Computed values

| formula | space group | system | functional | V/N [Å³/atom] | measured |
|---|---|---|---|---|---|
| Hf3Sn | Pm-3m | - | HSE06 | 21.8 | - |
| I | I4/mmm, #139 | external pressure of 6 GPa | LDA | 29.6 | I (Cmce) at ambient pressure: volume 42.63 Å³/atom (diffraction) |
| L10 PtNi | P4/mmm, #123 | - | r²SCAN-L | 13.4 | - |
| LiIn5S4Se4 | P-42m | +2% uniaxial strain along [110] | PBEsol | 26.1 | - |